cubic Rb2KCrF6 was studied in PBE+U, where its largest atomic spin magnetic moment equals 2.812 μ_B. La2O2Te (I4/mmm) (-2% biaxial strain in the (001) plane) was studied in PBE (remark: without LO-TO splitting), where its highest optical phonon frequency at Γ equals 429 cm^-1. Within PET-OMat-S (machine-learned potential), TiCo2Be (Fm-3m, #225) is found to have a GH of 101.7 GPa, an E_Hill of 257.9 GPa, an elastic tensor component C11 of 320.9 GPa, an elastic tensor component C12 of 116.7 GPa, an elastic tensor component C44 of 101.5 GPa and a Poisson's ratio (Hill) of 0.267. Within PBE, FeZnSSe (Cm) (+1.6% biaxial strain in the (001) plane) is found to have an average volume per atom of 21 Å^3/atom. ThCr2Si2-type BaRh2As2 (+2% strain along [100], no Poisson relaxation) was studied in r2SCAN, where its average distance from each atom to its closest neighbor equals 2.649 Å, its smallest first-neighbour distance of arsenic equals 2.446 Å and its d_max from As to its first coordination shell equals 2.466 Å. Within PBE, Y2GeO5 (yttrium oxyorthogermanate) (C2/c, #15) is found to have an average volume per atom of 15 Å^3/atom. When it is measured, the volume is 14.09 Å³/atom (300 K, diffraction). VNbCB (R3m, #160) (uniaxially strained by +1% along [0001]) was studied in r2SCAN+rVV10, where its density of states within about 0.2 eV of the Fermi energy equals 0.460 states/eV per atom, its average electron speed at the Fermi level equals 3.907 10⁵ m/s, its elastic strain energy equals 1.173 meV per atom and its uniaxial stress σ (positive in tension) equals 3.799 GPa. LaTi2TaO8 (I-4m2) was studied in PBEsol+U, where its average volume per atom equals 13 Å^3/atom. TaNb3O8 (Cmmm, #65) was studied in r2SCAN, where its calculated E_gap equals 0.0 eV. Within PW91, CdSe (Fm-3m) is found to have an average electron speed at the Fermi level of 4.116 10⁵ m/s. TiTaW2 (P4/mmm, #123) was studied in SevenNet-0 (machine-learned potential), where its enthalpy of formation equals -0.2 eV/atom. Sr2HfGeO6 (Fm-3m, #225) was studied in HSE06, where its calculated Eg^dir equals 6.408 eV. Ge2Sb2SeSTe3 (Cm, #8) (at 2 GPa) was studied in LAK (remark: doubtful: the gap is so narrow that the bands may be crossed or inverted), where its calculated Eg^dir equals 0.143 eV. Within LDA, KLaTi2O6 (P4/mmm, #123) is found to have a calculated E_gap of 1.8 eV. 4H-germanium carbide (initial space group P63mc) was studied in PBEsol, where its ΔE relative to R3m equals 0.14 meV per atom. Within LDA, In4Ga4P5As3 (P1, #1) (remark: doubtful: it includes the strain energy of another functional's geometry) is found to have an enthalpy of formation of -0.2 eV/atom. Within r2SCAN, CeY (R-3m, #166) is found to have a density of states within about 0.2 eV of the Fermi energy of 2.016 states/eV per atom, an average electron speed at the Fermi level of 2.176 10⁵ m/s, a spin polarization near the Fermi level of 39.67 % and a largest atomic spin magnetic moment of 1.000 μ_B. Within PBEsol, CoAuC4 (R-3m, #166) is found to have a density of states within about 0.2 eV of the Fermi energy of 0.394 states/eV per atom. SiGe (P3m1, #156) (strained +2.25% in shear between [1-100] and [0001]) was studied in PBEsol (remark: doubtful: the k-points may have missed a band edge, or a crossing of bands), where its calculated E_gap equals 0.2 eV. In experiments on Si0.5Ge0.5 (alloy, amorphous), the optical gap is 1.43 eV (film, hydrogenated a-Si,Ge:H, about 50 at.% Ge, magnetron sputtered, Tauc plot). fcc Ir (Fm-3m) was studied in AM05, where its density of states within about 0.2 eV of the Fermi energy equals 0.908 states/eV per atom, its average electron speed at the Fermi level equals 7.910 10⁵ m/s, its GH equals 250.6 GPa, its E_Hill equals 620.7 GPa, its elastic tensor component C11 equals 660.1 GPa and its elastic tensor component C12 equals 262.9 GPa. Experimentally, Ir (Fm-3m) has a shear modulus of 210 GPa (fcc, 298 K, annealed), a Young's modulus of 520 GPa (291 K), a C11 of 580 GPa (single crystal, 300 K) and a C12 of 242 GPa (fcc, 298 K). Within PBE, Rb2ClBr (P4/mmm) (-1.5% biaxial strain in the (001) plane) is found to have an average volume per atom of 34 Å^3/atom. purple plague (AuAl2) (Fm-3m, #225) was studied in r2SCAN+D3(BJ), where its density of states within about 0.2 eV of the Fermi energy equals 0.292 states/eV per atom, its average electron speed at the Fermi level equals 11.27 10⁵ m/s, its GH equals 46.25 GPa, its E_Hill equals 123.4 GPa, its elastic tensor component C11 equals 167.4 GPa and its elastic tensor component C12 equals 102.4 GPa. Na3LiCl3I (R3m, #160) (+2% (0001) biaxial strain) was studied in PBE, where its calculated Eg^dir equals 3.008 eV. Within PET-OMat-S (machine-learned potential), LiMnSeTe (Cm, #8) (uniaxially strained by +1.5% along [100]) is found to have an average volume per atom of 26 Å^3/atom.